monoclinic C10H8N2S2 (space group P21/c, monoclinic); MS0 (remark: doubtful: it includes the strain energy of another functional's geometry); E_form -0.06 eV per atom
trigonal Mo3NbSe6Te2 (space group P3m1, trigonal); PET-OMAD-S (machine-learned potential) (remark: doubtful: it includes the strain energy of another functional's geometry); E_form -0.62 eV per atom
monoclinic AlCoGeSc2 (space group C2/m, monoclinic); SevenNet-l3i5 (machine-learned potential); E_form -0.69 eV per atom
monoclinic Mo3NbS7Se (space group Cm, monoclinic); optB88-vdW (remark: doubtful: it includes the strain energy of another functional's geometry); E_form -1.10 eV per atom
rhombohedral CuS2Y (space group R-3m, rhombohedral); MACE-MPA-0+D3(BJ) (machine-learned potential); E_form -1.33 eV per atom
orthorhombic CaRhS3 (space group Cmcm, orthorhombic); DFT-PBEsol; E_form -1.03 eV per atom
trigonal silver fulminate (AgNCO) (space group R-3); rev-vdW-DF2; E_form 0.31 eV per atom
monoclinic AgAl2AuO4 (space group C2, monoclinic); MACE-MPA-0+D3(BJ) (machine-learned potential); E_form -1.77 eV per atom
orthorhombic AuGaSr2 (space group Amm2, orthorhombic); r2SCAN+SOC; E_form -0.62 eV per atom
rhombohedral MnB2 (manganese diboride) (space group R-3m, rhombohedral); DFT (LDA) (remark: doubtful: it includes the strain energy of another functional's geometry); E_form -0.36 eV per atom; vs experiment: MnB2 (P6/mmm): formation enthalpy -94.14 kJ/mol (298 K)
C5H3Cl2HgI2N (space group C2/c); DFT (LDA); E_form -0.24 eV per atom
CrAl4 (space group I4/m); PET-OMat-S (machine-learned potential); E_form -0.09 eV per atom; vs experiment: CrAl4 (phase not stated): formation enthalpy -16.4 kcal/mol (298 K)
LaMn3O4 (space group Pm-3n); TM; E_form -1.91 eV per atom
tetragonal Al4CN2Se (space group I-42m, tetragonal); MS2; E_form -0.79 eV per atom
orthorhombic HgPbSe4Sn2 (space group Imma, orthorhombic), ordered Imma structure with 62% unlike-atom pairs; TM (remark: doubtful: it includes the strain energy of another functional's geometry); E_form -0.37 eV per atom
ZnLuAlSeTe3 (space group P1); DFT-PBEsol; E_form -0.64 eV per atom
tetragonal Mg3Se2SnTe2 (space group P4/mmm, tetragonal); PET-OMAD-S (machine-learned potential); E_form -0.80 eV per atom
trigonal Nb5Ta4 (space group P-3m1, trigonal); SevenNet-0 (machine-learned potential); E_form -0.02 eV per atom
PdNi7Si8 (space group Cm); rSCAN (remark: doubtful: it includes the strain energy of another functional's geometry); E_form -0.45 eV per atom
orthorhombic Al3Au2GaTi2 (space group Fmmm, orthorhombic); OFR2 (remark: doubtful: it includes the strain energy of another functional's geometry); E_form -0.49 eV per atom
trigonal HfSe6SnZr (space group P3m1, trigonal); r2SCAN+rVV10; E_form -1.19 eV per atom
tetragonal Al2FeNi (space group P4/mmm, tetragonal); DFT-r2SCAN; E_form -0.43 eV per atom; vs experiment: AlFe0.5Ni0.5 (alloy, Pm-3m): formation enthalpy -89 kJ/mol (high-temperature direct synthesis calorimetry)
cotunnite-type tin dichloride (space group Pnma, orthorhombic), initial structure: Pnma; LAK (remark: doubtful: it includes the strain energy of another functional's geometry); E_form -1.25 eV per atom; vs experiment: formation enthalpy -325.1 kJ/mol (298 K)
orthorhombic Ag2Cu3Pd4 (space group Immm, orthorhombic); PET-MAD-S 1.6 (machine-learned potential); E_form -0.04 eV per atom
tetragonal Br5Cs2Ni (space group P4/mmm, tetragonal); DFT-PBEsol; E_form -1.23 eV per atom
trigonal Cu2Si3 (space group P-3m1, trigonal); SCAN (remark: doubtful: it includes the strain energy of another functional's geometry); E_form 0.30 eV per atom
Nb2PtNi3 (space group Pmm2); PET-OMat-S (machine-learned potential); E_form -0.35 eV per atom
rhombohedral H2HfSe (space group R3m, rhombohedral); vdW-DF2; E_form -0.70 eV per atom
orthorhombic BrCu3I2 (space group Imm2, orthorhombic); DFT-PBEsol; E_form -0.30 eV per atom
Nb2MoSi2 (space group P4/mbm); DFT-PBEsol; E_form -0.62 eV per atom
orthorhombic YNiO3 (yttrium nickelate) (space group Pnma, orthorhombic); DFT-PBEsol; E_form -2.32 eV per atom
tetragonal Ag5AsSc (space group P4/mmm, tetragonal); DFT (LDA); E_form 0.01 eV per atom